Relaxed structures from a DFT study of Cr on Si's site in SiC (F-43m)

They can include metastable forms, forms that only their symmetry keeps from distorting, and reference structures, such as a clean host or a free molecule. Many lattices were held, and may come from another functional.

A supercell with the defect (32 C, 1 Cr and 31 Si atoms, charge +1, net moment 1 μB), relaxed in r2SCAN:
64
Lattice="0 8.7081 0 -8.7081 0 0 0 0 8.7081" pbc="T T T"
Si -4.354 0 0
Cr 0 0 0
Si -2.19 2.191 0.02
Si -4.354 4.354 0
Si 0 4.354 0
Si -6.517 6.516 0.02
C -7.593 1.09 1.09
C -3.271 1.091 1.091
C -5.442 3.267 1.089
C -1.088 3.269 1.09
C -7.62 5.439 1.09
C -3.266 5.441 1.089
C -5.436 7.617 1.091
C -1.114 7.618 1.09
Si -2.19 0.02 2.192
Si -4.357 2.181 2.181
Si -0.018 2.184 2.185
Si -6.528 4.352 2.179
Si -2.18 4.356 2.179
Si -8.69 6.524 2.185
Si -4.351 6.527 2.181
Si -6.517 8.688 2.192
C -5.442 1.089 3.267
C -1.088 1.09 3.269
C -7.618 3.262 3.263
C -3.265 3.266 3.267
C -5.443 5.442 3.267
C -1.09 5.446 3.263
C -7.62 7.618 3.269
C -3.266 7.619 3.267
Si -4.354 0 4.354
Si 0 0 4.354
Si -6.528 2.179 4.353
Si -2.18 2.179 4.356
Si -4.354 4.354 4.354
Si 0 4.354 4.354
Si -6.528 6.529 4.356
Si -2.18 6.529 4.353
C -7.62 1.09 5.439
C -3.266 1.089 5.441
C -5.443 3.266 5.442
C -1.09 3.262 5.446
C -7.618 5.446 5.446
C -3.265 5.442 5.442
C -5.442 7.619 5.441
C -1.088 7.618 5.439
Si -6.517 0.02 6.517
Si -8.69 2.184 6.524
Si -4.351 2.181 6.528
Si -6.528 4.356 6.529
Si -2.18 4.352 6.529
Si -4.357 6.527 6.528
Si -0.018 6.524 6.524
Si -2.19 8.688 6.517
C -5.436 1.091 7.617
C -1.114 1.09 7.618
C -7.62 3.269 7.618
C -3.266 3.267 7.619
C -5.442 5.441 7.619
C -1.088 5.439 7.618
C -7.593 7.618 7.618
C -3.271 7.617 7.617
Si -6.517 2.191 8.689
Si -2.19 6.516 8.689

A supercell with the defect (108 C, 1 Cr and 107 Si atoms, charge +1, net moment 1 μB), relaxed in r2SCAN:
216
Lattice="0 13.0622 0 -13.0622 0 0 0 0 13.0622" pbc="T T T"
Cr -13.06 0.001 -0.001
Si -8.702 0 0
Si -4.36 0 0
Si -6.531 2.179 0
Si -2.193 2.193 0.02
Si -4.358 4.358 0.003
Si 0 4.36 0
Si -10.884 6.531 0
Si -6.531 6.531 0
Si -2.178 6.531 0
Si -8.704 8.704 0.003
Si 0 8.702 0
Si -10.869 10.869 0.02
Si -6.531 10.884 0
C -11.947 1.091 1.092
C -7.619 1.088 1.089
C -3.273 1.091 1.092
C -9.794 3.267 1.088
C -5.445 3.267 1.09
C -1.089 3.27 1.091
C -11.974 5.442 1.088
C -7.62 5.443 1.089
C -3.266 5.443 1.089
C -9.796 7.619 1.089
C -5.442 7.619 1.089
C -1.089 7.619 1.088
C -11.974 9.792 1.091
C -7.618 9.795 1.089
C -3.268 9.796 1.088
C -9.79 11.971 1.092
C -5.443 11.974 1.089
C -1.114 11.974 1.088
Si -6.531 0 2.178
Si -2.192 0.02 2.193
Si -8.705 2.177 2.177
Si -4.362 2.183 2.183
Si -0.018 2.186 2.186
Si -10.883 4.356 2.175
Si -6.532 4.356 2.179
Si -2.181 4.361 2.182
Si -8.707 6.531 2.178
Si -4.355 6.532 2.178
Si 0 6.531 2.178
Si -10.881 8.701 2.182
Si -6.529 8.706 2.179
Si -2.179 8.706 2.175
Si -13.044 10.877 2.185
Si -8.7 10.879 2.183
Si -4.357 10.885 2.177
Si -10.869 13.042 2.193
C -9.794 1.088 3.267
C -5.445 1.089 3.267
C -1.089 1.09 3.27
C -11.972 3.261 3.261
C -7.621 3.266 3.266
C -3.266 3.267 3.267
C -9.797 5.441 3.265
C -5.443 5.443 3.266
C -1.088 5.443 3.266
C -11.974 7.619 3.266
C -7.619 7.619 3.266
C -3.265 7.621 3.265
C -9.796 9.795 3.267
C -5.441 9.797 3.266
C -1.091 9.802 3.26
C -11.974 11.971 3.27
C -7.618 11.973 3.267
C -3.268 11.974 3.267
Si -4.358 0.003 4.358
Si 0 0 4.36
Si -10.884 2.176 4.356
Si -6.532 2.179 4.356
Si -2.181 2.182 4.361
Si -8.708 4.355 4.355
Si -4.356 4.356 4.356
Si -0.003 4.355 4.355
Si -10.884 6.53 4.355
Si -6.531 6.531 4.355
Si -2.178 6.532 4.355
Si -13.059 8.707 4.355
Si -8.706 8.706 4.356
Si -4.354 8.708 4.355
Si -10.881 10.88 4.361
Si -6.529 10.884 4.356
Si -2.179 10.887 4.356
Si -8.704 13.059 4.358
C -11.974 1.088 5.443
C -7.62 1.089 5.443
C -3.266 1.089 5.444
C -9.798 3.265 5.442
C -5.443 3.266 5.443
C -1.088 3.266 5.444
C -11.974 5.441 5.441
C -7.62 5.442 5.443
C -3.265 5.443 5.443
C -9.797 7.619 5.443
C -5.442 7.62 5.443
C -1.089 7.621 5.441
C -11.974 9.796 5.444
C -7.619 9.796 5.443
C -3.265 9.797 5.442
C -9.796 11.973 5.444
C -5.442 11.973 5.443
C -1.089 11.974 5.443
Si -10.884 0 6.531
Si -6.531 0 6.531
Si -2.178 0 6.531
Si -8.707 2.179 6.53
Si -4.355 2.179 6.532
Si 0 2.178 6.531
Si -10.884 4.355 6.53
Si -6.531 4.355 6.531
Si -2.178 4.355 6.532
Si -8.707 6.531 6.531
Si -4.354 6.531 6.531
Si 0 6.531 6.531
Si -10.884 8.707 6.532
Si -6.531 8.707 6.531
Si -2.178 8.707 6.53
Si -8.707 10.884 6.532
Si -4.355 10.884 6.53
Si 0 10.885 6.531
C -9.796 1.089 7.619
C -5.443 1.089 7.619
C -1.089 1.088 7.62
C -11.974 3.266 7.619
C -7.62 3.266 7.619
C -3.265 3.265 7.621
C -9.797 5.443 7.619
C -5.442 5.442 7.62
C -1.089 5.441 7.621
C -11.974 7.621 7.621
C -7.62 7.62 7.62
C -3.265 7.619 7.619
C -9.797 9.797 7.621
C -5.443 9.796 7.619
C -1.088 9.796 7.619
C -11.974 11.974 7.62
C -7.62 11.973 7.619
C -3.266 11.973 7.619
Si -8.704 0.003 8.704
Si 0 0 8.702
Si -10.881 2.182 8.701
Si -6.53 2.179 8.706
Si -2.178 2.175 8.706
Si -13.059 4.355 8.707
Si -8.706 4.356 8.706
Si -4.354 4.355 8.708
Si -10.884 6.532 8.707
Si -6.531 6.531 8.707
Si -2.178 6.53 8.707
Si -8.708 8.708 8.708
Si -4.356 8.706 8.706
Si -0.003 8.707 8.707
Si -10.883 10.887 8.706
Si -6.532 10.884 8.706
Si -2.181 10.88 8.702
Si -4.358 13.059 8.704
C -11.974 1.09 9.793
C -7.618 1.089 9.795
C -3.269 1.088 9.795
C -9.796 3.267 9.796
C -5.442 3.266 9.797
C -1.091 3.261 9.802
C -11.974 5.443 9.796
C -7.62 5.443 9.796
C -3.265 5.441 9.797
C -9.798 7.621 9.797
C -5.443 7.619 9.796
C -1.088 7.619 9.796
C -11.972 9.801 9.801
C -7.621 9.797 9.797
C -3.266 9.795 9.796
C -9.794 11.975 9.795
C -5.445 11.973 9.795
C -1.089 11.971 9.793
Si -10.869 0.02 10.868
Si -6.531 0 10.884
Si -13.044 2.186 10.876
Si -8.7 2.183 10.879
Si -4.358 2.177 10.885
Si -10.881 4.361 10.88
Si -6.53 4.356 10.883
Si -2.178 4.356 10.887
Si -8.707 6.532 10.884
Si -4.355 6.531 10.884
Si 0 6.531 10.884
Si -10.884 8.706 10.887
Si -6.532 8.706 10.883
Si -2.181 8.701 10.88
Si -8.705 10.885 10.885
Si -4.362 10.879 10.879
Si -0.018 10.876 10.877
Si -2.193 13.042 10.869
C -9.79 1.091 11.971
C -5.443 1.088 11.974
C -1.117 1.09 11.973
C -11.974 3.269 11.972
C -7.618 3.267 11.973
C -3.269 3.267 11.974
C -9.796 5.443 11.973
C -5.443 5.443 11.973
C -1.089 5.442 11.974
C -11.974 7.62 11.974
C -7.62 7.619 11.973
C -3.266 7.619 11.974
C -9.794 9.795 11.974
C -5.445 9.795 11.973
C -1.089 9.792 11.972
C -11.947 11.971 11.971
C -7.619 11.974 11.974
C -3.273 11.97 11.971
Si -10.869 2.194 13.042
Si -2.192 10.869 13.042
Si -8.704 4.358 13.059
Si -4.358 8.704 13.059

A supercell with the defect (32 C, 1 Cr and 31 Si atoms, charge +1, net moment 1 μB), relaxed in HSE06 with r2SCAN's correction to the forces for the k-mesh:
64
Lattice="0 8.6873 0 -8.6873 0 0 0 0 8.6873" pbc="T T T"
Si -4.343 0.001 -0.001
Si -2.185 2.187 0.021
Si -8.686 4.345 -0.001
Si -4.343 4.345 -0.001
Si -6.5 6.502 0.021
C -7.58 1.081 1.083
C -3.266 1.088 1.09
C -5.431 3.258 1.087
C -1.087 3.261 1.089
C -7.603 5.425 1.089
C -3.258 5.428 1.087
C -5.423 7.597 1.09
C -1.109 7.602 1.085
Si -2.185 0.021 2.184
Si -4.347 2.176 2.174
Si -0.019 2.18 2.178
Si -6.512 4.343 2.173
Si -2.173 4.347 2.173
Si -8.668 6.51 2.177
Si -4.339 6.513 2.174
Si -6.5 8.666 2.185
C -5.431 1.085 3.26
C -1.087 1.086 3.262
C -7.601 3.253 3.255
C -3.258 3.258 3.259
C -5.431 5.428 3.259
C -1.087 5.432 3.255
C -7.603 7.599 3.262
C -3.258 7.6 3.26
Si -8.686 0.001 4.342
Si -4.343 0.001 4.342
Si -6.512 2.175 4.341
Si -2.173 2.175 4.344
Si -4.343 4.345 4.343
Si 0 4.345 4.342
Si -6.512 6.515 4.344
Si -2.173 6.514 4.34
C -7.603 1.086 5.427
C -3.258 1.085 5.43
C -5.431 3.258 5.43
C -1.087 3.253 5.435
C -7.601 5.433 5.435
C -3.258 5.428 5.43
C -5.431 7.6 5.43
C -1.087 7.599 5.426
Si -6.5 0.022 6.5
Si -8.667 2.181 6.507
Si -4.338 2.177 6.511
Si -6.512 4.347 6.512
Si -2.173 4.343 6.512
Si -4.347 6.513 6.511
Si -0.019 6.509 6.508
Si -2.185 8.666 6.5
C -5.424 1.088 7.599
C -1.108 1.081 7.606
C -7.603 3.26 7.601
C -3.258 3.258 7.602
C -5.431 5.428 7.602
C -1.087 5.425 7.601
C -7.58 7.604 7.606
C -3.266 7.597 7.599
Cr 0.001 0.002 8.686
Si -6.5 2.187 8.665
Si -2.185 6.503 8.666

A supercell with the defect (32 C, 1 Cr and 31 Si atoms, charge +1, net moment 1 μB), relaxed in PBEsol with r2SCAN's correction to the forces for the k-mesh:
64
Lattice="0 8.7165 0 -8.7165 0 0 0 0 8.7165" pbc="T T T"
Si -2.189 2.193 0.019
Si -6.524 6.525 0.02
Cr -8.716 8.715 0.001
C -7.61 1.083 1.085
C -3.276 1.091 1.093
C -5.449 3.268 1.091
C -1.089 3.272 1.092
C -7.629 5.443 1.092
C -3.269 5.446 1.091
C -5.442 7.624 1.093
C -1.109 7.631 1.085
Si -2.19 0.022 2.192
Si -4.361 2.184 2.182
Si -0.018 2.186 2.183
Si -6.534 4.357 2.18
Si -2.181 4.361 2.18
Si -8.697 6.533 2.184
Si -4.354 6.535 2.182
Si -6.524 8.697 2.191
C -5.449 1.089 3.27
C -1.09 1.09 3.274
C -7.627 3.264 3.266
C -3.269 3.269 3.27
C -5.449 5.446 3.27
C -1.092 5.451 3.265
C -7.629 7.624 3.274
C -3.269 7.626 3.27
Si -8.715 0.001 4.357
Si -4.357 0.001 4.357
Si -6.534 2.182 4.355
Si -2.181 2.182 4.359
Si -8.715 4.359 4.358
Si -4.357 4.359 4.357
Si -6.534 6.536 4.359
Si -2.181 6.536 4.356
C -7.629 1.09 5.444
C -3.27 1.089 5.448
C -5.449 3.269 5.448
C -3.269 5.446 5.448
C -5.449 7.625 5.448
C -1.089 7.624 5.445
C -1.092 3.264 5.453
C -7.627 5.451 5.453
Si -6.525 0.022 6.523
Si -8.697 2.185 6.532
Si -4.354 2.184 6.533
Si -6.534 4.361 6.535
Si -2.181 4.357 6.535
Si -4.361 6.535 6.533
Si -0.018 6.533 6.531
Si -2.189 8.697 6.523
C -5.443 1.091 7.625
C -1.109 1.083 7.634
C -7.629 3.272 7.626
C -3.27 3.269 7.628
C -5.449 5.446 7.628
C -1.09 5.443 7.626
C -7.61 7.632 7.633
C -3.276 7.624 7.625
Si -4.357 0.001 8.715
Si -6.525 2.194 8.695
Si -8.715 4.359 8.715
Si -4.357 4.359 8.715
Si -2.19 6.525 8.694
